Simulation summary

formula & space group & system & theory & remark & result & expt. \\
\hline
Na2TaNbO6 & R3 & -1% biaxial strain in the (0001) plane & DFT (PBE) & - & volume 13.1 Å³/atom & - \\
Bi$_4$SSe$_5$ & - & two-dimensional crystal & DFT (PBEsol) & doubtful & valence band maximum below the vacuum level 5.94 eV & - \\
WP & P-6m2 & -2% uniaxial strain along [11-20] & DFT (PBE) & - & volume 14.5 Å³/atom & unstrained WP (Pnma): volume = 14.39 Å³/atom (diffraction) \\
V$_2$ZrHf$_2$O$_{10}$ & R3m & - & r2SCAN meta-GGA & - & mass per unit volume 7.880 g/cm3; mean distance to the closest neighbouring atom 2.087 angstrom; unit cell dimension a 3.503 angstrom; lattice constant c 42.25 angstrom; mean bond length between the V site and its 8 nearest neighbours 2.082 angstrom & - \\
Pt$_2$GeSi & Pmc2$_1$ & shear strain of +1.12% between the [001] and [100] directions & MACE-MPA-0 (machine-learned potential) & - & E$_{strained}$ − E$_{unstrained}$ 0.289 meV/atom; shearing stress (τ) 0.516 GPa & - \\
Al$_6$Ti$_2$Ta & C222 & - & DFT (PBEsol) & - & DOS within ~0.2 eV of E$_F$ 1.073 states/eV per atom & - \\
GeBiSb3Te7 & P3m1 & -0.8% uniaxial strain along [1-100] & rev-vdW-DF2 & - & unit cell dimension a 4.303 angstrom; lattice constant c 23.74 angstrom; mass per unit volume 6.684 g/cm3; mean distance to the closest neighbouring atom 3.036 angstrom; shortest Sb–X distance (X in the first shell) 3.019 angstrom; longest Sb–X distance (X = first-shell neighbor) 3.197 angstrom & - \\
SnMg$_2$SiN$_4$ & I-4 & uniaxially strained by +1.5% along [100] & GW (G₀W₀@PBE) & - & calculated electronic band gap 3.57 eV & - \\
Co$_2$VSi$_6$ & P-3m1 & - & DFT-LDA & - & DOS within ~0.2 eV of E$_F$ 0.394 states/eV per atom & - \\
ZnSb$_2$P$_2$I$_2$ & R3m & - & DFT-LDA & - & DOS within ~0.4 eV of E$_F$ 0.376 states/eV per atom & - \\
hematite (Fe$_2$O$_3$) & - & collinear AFM, moments changing sign from one (10-10) plane to the next & vdW-DF-cx & - & magnetic moment 0.00 μB per atom & Fe2O3 (α (hematite), R-3c): saturation moment per atom = 0.002 μB (in a saturating field, along perpendicular to [111], weak ferromagnetic moment of canted antiferromagnet) \\
NbSiC$_2$ & P3m1 & - & PET-OMat-S (machine-learned potential) & - & B$_0$ 186 GPa & - \\
RuCoGeSi & P2$_1$ & - & DFT (PBE) & - & magnetic moment 0.24 μB per atom & - \\
GaInPSb & P3m1 & - & PET-OMAD-S (machine-learned potential) & - & Voigt–Reuss–Hill shear modulus 22.99 GPa; polycrystalline Young's modulus (Hill) 60.37 GPa; C11 82.63 GPa; C12 41.35 GPa; C13 30.86 GPa; C33 114.9 GPa & - \\
B2 TiCo & Pm-3m & - & DFT (PBE) & - & unit cell dimension a 2.979 angstrom; mass per unit volume 6.705 g/cm3; mean distance to the closest neighbouring atom 2.580 angstrom & a = 2.996 Å (CsCl type (B2)) \\
PbCsCl$_3$ & R3m & - & DFT (PBEsol) & - & mass per unit volume 4.194 g/cm3; mean distance to the closest neighbouring atom 3.028 angstrom; unit cell dimension a 7.936 angstrom; lattice constant c 9.721 angstrom; mean bond length between the Pb site and its 3 nearest neighbours 2.805 angstrom & PbCsCl3 (cubic perovskite, Pm-3m): density = 4.168 g/cm³ (323 K, X-ray) \\